When K2TiWN4 [I-4] is calculated with DFT-HSE06, the calculated energy gap is 2.96 eV.
We ran vdW-DF3-opt2 on ZnBa3O4 [Amm2, no. 38] and found that its calculated energy gap is 1.39 eV.
We ran revM06 on SrSbO3 [C2/m] and found that its calculated energy gap is 3.60 eV.
When InRhFeHf [P4/nmm, no. 129] is calculated with DFT-PBEsol, the calculated energy gap is 0.00 eV.
We ran vdW-DF-C09 on Pd5ReSi [P4/mmm, no. 123] and found that its calculated energy gap is 0.00 eV.
When Pb2Mg2SeTe3 [P-4m2] is calculated with HSEsol, the calculated energy gap is 0.97 eV.
When Zr2Au4Zn3 [C2/m] is calculated with vdW-DF3-opt1, the calculated energy gap is 0.00 eV.
We ran PBEsol+D3 on Bi2Ag [P-3m1, no. 164] and found that its calculated energy gap is 0.00 eV. Measurements on Bi2Ag (phase not stated) find a band gap of 0 eV (a metal, no gap).
We ran DD-RSH-CAM on octahydridosilsesquioxane (Si2O3H2) [R-3, no. 148] and found that its calculated energy gap is 11.22 eV.
When MoP2 [Cmc21] (at 12 GPa) is calculated with r²SCAN+rVV10, the calculated energy gap is 0.00 eV. Experimentally, MoP2 (orthorhombic Cmc21) at ambient pressure has a band gap of 0 eV (metallic, no gap).
When NiRuVHf [P4mm, no. 99] (lattice parameters set to HfTiRuNi values) is calculated with TASK (remark: doubtful), the calculated energy gap is 0.00 eV.
We ran PBEsol+DMFT on BiNiZr [Cmcm, no. 63] and found that its calculated energy gap is 0.00 eV.
We ran LAK on Ru2CoNiAl4 [P4mm] and found that its calculated energy gap is 0.00 eV.
When PtCsFrH2 [P4/mmm, no. 123] is calculated with DFT-HSE06, the calculated energy gap is 2.08 eV.
We ran DFT-HSE06 on Fe3Ge2 [R-3m] (spins 120° order) and found that its calculated energy gap is 0.00 eV.
We ran DFT-r2SCAN on Hg3Cd4S6Se [R3m, no. 160] (remark: doubtful: the gap is so narrow that the bands may be crossed or inverted) and found that its calculated energy gap is 0.14 eV.